{"formula": "AgCu4NiSn2", "sg": "R3m", "xc": "PBE", "remark": "doubtful: it includes the strain energy of another functional's geometry", "enthalpy of formation [eV/atom]": 0.06}
{"formula": "ordered Mg0.5Hg0.5Se", "sg": "R3m", "case": "at 4.5 GPa", "xc": "PBE+D3(BJ)", "remark": "doubtful: the cell isn't fully relaxed", "calculated smallest valence-to-conduction band gap at the same k-point [eV]": 0.439}
{"formula": "Rb2PdTe2", "sg": "Immm", "case": "+1.5% (001) biaxial strain", "xc": "AM05", "calculated band gap [eV]": 0.56}
{"formula": "stishovite (SiO2)", "case": "uniaxially strained by +2.4% along [110], zero transverse strain", "measured": "unstrained SiO2 (P42/mnm): optical gap 8.75 eV (single crystal, 290 K, optical absorption threshold)", "xc": "LDA", "calculated smallest valence-to-conduction band gap at the same k-point [eV]": 5.329}
{"formula": "ordered ZnS0.8Se0.2", "sg": "R3m", "case": "ε_[11-20] = -2.25%, uniaxial", "xc": "PBE+D3(BJ)", "harmonic mean of the directional hole effective masses [m0]": 0.410}
{"formula": "MgHfSi", "sg": "P6_3/mmc", "xc": "WC", "enthalpy of formation [eV/atom]": -0.20}
{"formula": "MgZn5O6", "sg": "Cm", "case": "ε_[100] = +1.2%, uniaxial", "xc": "rigid-ion Morse (force field)", "V/N [Å^3/atom]": 11.7}
{"formula": "TiGeO4", "sg": "Pnc2", "xc": "vdW-DF-cx", "calculated smallest valence-to-conduction band gap at the same k-point [eV]": 2.737}